Calculated properties

Q: What does HSE06 give for HgZn(SeCN)4 in I-4?
A: The calculated least direct gap is 3.65 eV.

Task: estimate the GW (G0W0 from r2SCAN) result for tetragonal KLa(O2)2 in I-42d (start: r²SCAN).
Answer: calculated band gap 6.50 eV

Q: What does HSE06 give for orthorhombic TiSnSe3 in Pnma?
A: The calculated band gap is 0.61 eV.

Task: estimate the r2SCAN+rVV10 result for trigonal MgGa2S4 in P-3m1.
Answer: density 3.36 g/cm³, energy above competing phases 8 meV/atom and cohesive energy 3.96 eV/atom

Q: What does r2SCAN give for monoclinic Mg3PtO5 in C2/m?
A: The magnetic moment is 0.00 μB/atom.

Q: What does HSE06 give for tetragonal RbGa3 in I-4m2?
A: The calculated least direct gap is 0.78 eV.

Q: What does HSE06+D3 give for 1T-TiBr2?
A: The formation energy is -1.42 eV/atom.
Experiment gives it a formation enthalpy of -405.4 kJ/mol (298.15 K).

Task: estimate the r2SCAN result for an interstitial Ni atom (Ni_i) in tetragonal CeB2C2 in P4/mbm.
Answer: binding energy of one added Ni atom -0.64 eV, volume that one added Ni atom takes up 3.6 Å³ and change of the cell's net moment with one Ni atom added 0.00 μB

Task: estimate the PBE result for tetragonal PbI2 in I4/mcm.
Answer: volume 39.0 Å³/atom
Measurements on PbI2 (R-3m) find a volume of 41.84 Å³/atom (diffraction).

Q: What does r2SCAN give for cubic Fe2MnSb in Fm-3m?
A: The largest atomic moment is 3.43 μB, the magnetisation is 0.00 T, the size of the spin polarisation at Fermi level is 0.0 % and the lead of parallel spins over the best other order is -33 meV per magnetic atom.

Task: estimate the r2SCAN result for La2MnSiN4 in P2221.
Answer: formation energy -1.14 eV/atom

Task: estimate the GW (G0W0 from r2SCAN) result for triclinic IrSi3BAs4 in P1 (start: r²SCAN).
Answer: calculated band gap 2.28 eV

Q: What does r2SCAN give for Mn3Ir8Al5 in Pm-3m?
A: The largest atomic moment is 3.81 μB, the magnetisation is 0.00 T, the size of the spin polarisation at Fermi level is 0.0 % and the lead of parallel spins over the best other order is -33 meV per magnetic atom.

Task: estimate the r2SCAN result for GdMg4Pt in P-62m.
Answer: magnetic moment 1.33 μB/atom

Task: estimate the PBE result for beta-Cu2HgI4 in I-42m.
Answer: formation energy -0.23 eV/atom

Q: What does r2SCAN+rVV10 give for tetragonal BiOBr in P4/nmm?
A: The magnetic moment is 0.00 μB/atom.

Q: What does PBE give for orthorhombic Rb2NaAlAs2 in Ibam?
A: The formation energy is -0.56 eV/atom.

Q: What does r2SCAN give for tetragonal NaMgBi in P4/nmm?
A: The calculated least direct gap is 0.74 eV.

Q: What does r2SCAN give for hexagonal Li2O2 in P6_3/mmc?
A: The formation energy is -1.53 eV/atom.
When it is measured, the formation enthalpy is -636 kJ/mol (298 K).

Q: What does r2SCAN+U+rVV10 give for MnBr2·2H2O in C2/m?
A: The largest atomic moment is 4.20 μB, the magnetisation is 0.00 T and the lead of parallel spins over the best other order is -3 meV per magnetic atom.

Q: What does r2SCAN+rVV10 give for BaPb(CO3)2 in R3m?
A: The density is 5.67 g/cm³, the energy above competing phases is 16 meV/atom and the cohesive energy is 5.78 eV/atom.

Task: estimate the PBE result for monoclinic BiCd4O(BO3)3 in Cm.
Answer: magnetic moment 0.00 μB/atom

Q: What does HSE06 give for Li2BaSrI6 in Amm2?
A: The calculated band gap is 4.10 eV.

Q: What does r2SCAN give for rhombohedral ordered Sc0.5Al0.5N in R-3m?
A: The formation energy is -1.72 eV/atom.